NaLa2RuO6 [P2_1/c, #14] was studied in r2SCAN+rVV10, where its maximum on-site magnetic moment equals 1.57 μB, its μ0M equals 0.00 T and its E(lowest non-FM order) − E(FM) equals -10 meV per magnetic atom. Measurements on it find an ordered moment of 1.87 μB (monoclinic double perovskite, for Ru, 4 K, neutron powder diffraction).
Within r2SCAN meta-GGA, BaPrNiO4 [P4/nmm] (remark: 4f levels left out) is found to have a calculated VBM–CBM gap of 0.0 eV.
BaMgHgAs2 [I-4m2, #119] was studied in r2SCAN+rVV10, from the elastic constants, where its polycrystalline P-wave velocity VP equals 3.45 km/s, its transverse elastic wave velocity vt of the polycrystalline material equals 1.83 km/s and its Debye temperature (TD) derived from the elastic tensor equals 201 K.
K3AuSe2 [R-3c, #167] was studied in HSE06 hybrid DFT, where its calculated VBM–CBM gap equals 3.1 eV.
half-Heusler LiCdAs [F-43m, #216] was studied in r2SCAN meta-GGA, where its magnetic moment per atom equals 0.0 μ_B/atom.
Within r2SCAN meta-GGA, KAu2Zn3 [P6/mmm, #191] is found to have a density of 8.59 g/cc, a crystal binding energy relative to isolated atoms of 2.25 eV atom⁻¹ and a D(EF) of 0.229 per eV per atom.
Within GW (G0W0 from r2SCAN), low-cristobalite AlPO4 [C222_1, #20] is found to have a calculated VBM–CBM gap of 9.5 eV. Experiment gives AlPO4 (phase not stated) an optical gap of 8.1 eV.
BaFeBO4 [P6_3, #173] was studied in r2SCAN+U+rVV10, where its atomic volume equals 13 Å³/atom.
Within r2SCANh, CdAl4S7 [C2] is found to have an atomic volume of 22 Å³/atom.
Within r2SCAN meta-GGA, LuHfTi2Ge2 [P4/nmm] is found to have an atomic volume of 19 Å³/atom.
Within r2SCAN+rVV10, Sr2ZnO2I2 [I4/mmm, #139] is found to have a shear modulus of 23 GPa and a Young's modulus (Y) of 58 GPa.
Within r2SCAN meta-GGA, Rb4GeO4 [P2_1/c, #14] is found to have an E_f of -1.8 eV atom⁻¹.
Within r2SCAN+D4, α-HgI2 [P42/nmc] is found to have a density of 6.09 g/cc and a ΔE vs. competing phases of -70 meV atom⁻¹. Experiment gives it a density of 6.3 g/cm³ (α (red, tetragonal)).
NbSe2Br2 [C2/m, #12] was studied in rev-vdW-DF2, where its atomic volume equals 26 Å³/atom. Experiment gives NbSe2Br2 (C2/m) a volume of 25.58 Å³/atom (293 K, diffraction).
Within r2SCAN+rVV10, BaCa2Br6 [Pbcn] is found to have an E_f of -2.4 eV atom⁻¹.
LiMn2RhN [P4/mmm, #123] was studied in r2SCAN meta-GGA, where its E_f equals -0.5 eV atom⁻¹.
Within r2SCAN+D4, ordered PtBr0.5Cl1.5 [P1, #1] is found to have an atomic volume of 24 Å³/atom.
NaTi2Cl6 [Fdd2] was studied in DFT (PBE), where its magnetic moment per atom equals 0.3 μ_B/atom.
Within r2SCAN+U, CrTaOCl5 [P1, #1] is found to have an atomic volume of 22 Å³/atom.
Ruddlesden-Popper Ba2PbO4 [I4/mmm] was studied in r2SCAN+rVV10, where its E_f equals -2.3 eV atom⁻¹.
Within r2SCAN meta-GGA, BaY2MgO5 [Immm, #71] is found to have an E_f of -3.4 eV atom⁻¹.
Within r2SCAN meta-GGA, BiVO4 [P2_1/m, #11] is found to have a shear modulus of 27 GPa and a Young's modulus (Y) of 65 GPa.
C4Cl6 [C2, #5] was studied in r2SCAN+rVV10, where its density equals 1.86 g/cc, its ΔE vs. competing phases equals 167 meV atom⁻¹ and its crystal binding energy relative to isolated atoms equals 3.94 eV atom⁻¹.
ThNi2Si [P6_3/mmc, #194] was studied in r2SCAN meta-GGA, where its atomic volume equals 17 Å³/atom.
Within r2SCAN meta-GGA, GdMg4Tl3 [P4/mmm] is found to have a magnetic moment per atom of 0.0 μ_B/atom.
Within r2SCAN+U, NiCoF5 [C2, #5] is found to have an atomic volume of 11 Å³/atom.
Within HSE06 hybrid DFT, α-Sr2VO4 [I4/mmm] is found to have a calculated minimum direct band gap of 2.62 eV and a density of 5.20 g/cc. Experiment gives Sr2VO4 (I4/mmm) a band gap of 0.2 eV (film, optical conductivity).
Within r2SCAN meta-GGA, YInTe2 [R-3m] is found to have an E_f of -1.2 eV atom⁻¹.
Within DFT (PBE), LiBOF2 [Cc] is found to have an atomic volume of 11 Å³/atom.
ordered Sn0.5Si0.5O2 [I4_1/amd, #141] was studied in r2SCAN meta-GGA, where its shear modulus equals 98 GPa and its Young's modulus (Y) equals 256 GPa.
Within DFT (PBE), Ti3O [P-31c, #163] is found to have a magnetic moment per atom of 0.0 μ_B/atom.
Within HSE06 hybrid DFT, CaAu2ThO4 [C2/m] is found to have an atomic volume of 18 Å³/atom.